We ran GGA-PBEsol on Cd substituting for Bi (site 2 of 2) in a sheet of GeBi2Te4 (1 in 8) (remark: doubtful) and found that its WF is 4.99 eV.
We ran GGA-PBEsol on a Ga_Si center (site 3 of 11) in GeSi11 (Cm) (1/33 substitution) and found that its lattice parameter along the a axis is 14.34 Å, its unit-cell parameter b is 3.837 Å, its c-axis lattice parameter is 9.204 Å and its relative change in mean atomic volume is 0.260 %.
We ran r2SCAN+rVV10 on a V_Si^{0} center (site 5 of 5) in SnSi5 (P3m1) (simulation box of 24 atoms) (remark: doubtful) and found that its net spin magnetization integrated over the cell is 0.447 μ_B and its maximum atom-resolved spin moment is 0.158 μ_B.
We ran r²SCAN on Al2PSb (P3m1) and found that its mean atomic volume is 24.7 Å3/atom.
When ferroelectric lithium metaniobate is calculated with SevenNet-l3i5 (machine-learned potential), the heat of formation is -2.48 eV/atom. As measured, it has a formation enthalpy of -1342 kJ/mol (rhombohedral, powder, 298 K, oxide melt solution calorimetry with thermochemical cycle).
We ran MACE-MPA-0 (machine-learned potential) on WMo2Si6 (Immm) and found that its mean atomic volume is 13.6 Å3/atom.
When a Li_i^{0} center in ordered Ge0.75Sn0.25 (P-4m2) (Ge-rich case, periodic cell with 32 atoms) is calculated with MACE-MPA-0 (machine-learned potential), the formation energy is -0.26 eV.
We ran GGA-PBE on YB2C2(101) (P4/mbm) (thickness t = 8.8 Å) (remark: doubtful: it includes the strain energy of another functional's geometry) and found that its surface energy γ is 1.98 J/m^2.
We ran r2SCAN+D3(BJ) on Se substituting for S in corderoite (Hg3S2Cl2) (I213) (1 in 8) (remark: doubtful: it includes the strain energy of another functional's geometry) and found that its substitution energy is -0.01 eV.
We ran GGA-PBEsol on a Bi_Zr center in a sheet of zirconium(IV) selenide (1/12 substitution) and found that its substitution energy is 3.83 eV.
We ran LDA+U on a vanadium-for-W substitution in tungsten(VI) sulfide (Pm-3m) (1/8 substitution) (remark: doubtful) and found that its net spin magnetization integrated over the cell is 0.291 μ_B and its maximum atom-resolved spin moment is 0.013 μ_B.
When ordered PdGe0.5Si0.5 (Cm) is calculated with LDA, the mean separation ⟨d⟩ between palladium and its 10 closest neighbors is 2.665 Å.
When Ag4TiS4(100) (I-42m) (thickness t = 11.8 Å) is calculated with GGA-PBEsol, the mean distance to the closest neighbouring atom is 2.357 Å, the geometric slab thickness excluding atomic radii is 12.08 Å and the minimum nearest-neighbour distance is 2.261 Å.
When TaSiC2(10-10) (P63mc) (thickness t = 11.1 Å) is calculated with GGA-PBEsol, the mean distance to the closest neighbouring atom is 1.921 Å, the geometric slab thickness excluding atomic radii is 10.13 Å and the minimum nearest-neighbour distance is 1.827 Å.
We ran GGA-PBEsol on a neutral Sn vacancy (site 1 of 2) in Sn2GeSi5 (R3m) (32-atom cell) and found that its electronic density of states near the Fermi level (within about 0.4 eV) is 0.148 states/eV per atom.
When a Hf_Nb center in ScSi2NbO8 (I-4m2) (1/4 substitution) is calculated with r²SCAN (remark: doubtful: two programs disagree under PBEsol), the substitution energy is -0.55 eV.